Calculated properties

Co2AgCu (space group Cm), (010) surface, 3.9 Å film by DFT-PBEsol => density of states within about 0.2 eV of the Fermi level 1.038 states/eV per atom, spin polarisation near the Fermi level -73.30 %, largest spin moment on one atom 1.835 μB
Ti₂AlC MAX phase by DFT (r2SCAN) => density of states within about 0.2 eV of the Fermi level 0.321 states/eV per atom
MoGeSi (space group I4mm), (110) surface, film 11.6 angstroms in thickness by PBEsol+SOC => density of states within about 0.2 eV of the Fermi level 0.542 states/eV per atom
CoCu₂ (space group C2/m), (100) surface, film 6.1 angstroms in thickness by RPBE => density of states within about 0.2 eV of the Fermi level 0.987 states/eV per atom, spin polarisation near the Fermi level -66.34 %, largest spin moment on one atom 1.551 μB
alpha-Zr (space group P6₃/mmc), (0001) surface, film 5.2 angstroms in thickness by DFT-PBEsol => density of states within about 0.2 eV of the Fermi level 1.681 states/eV per atom
β-Co by DFT-PBEsol => density of states within about 0.2 eV of the Fermi level 1.135 states/eV per atom, mean Fermi velocity 3.794 10⁵ m/s, spin polarisation near the Fermi level -73.36 %, largest spin moment on one atom 1.704 μB; vs lab value: Co (cubic close-packed (fcc), nanocrystalline, Fm-3m): ordered moment = 1.8 μB (film, 21.6 nm, for Co, 300 K, SQUID magnetometry)
WVN₂ (space group P-3m1), (10-10) surface, film 7.3 angstroms in thickness by WC => density of states within about 0.2 eV of the Fermi level 0.654 states/eV per atom
Fe, (110) film, ~8 Å thick, outermost Fe replaced by Co by WC => density of states within about 0.2 eV of the Fermi level 1.023 states/eV per atom, spin polarisation near the Fermi level -63.08 %, largest spin moment on one atom 2.533 μB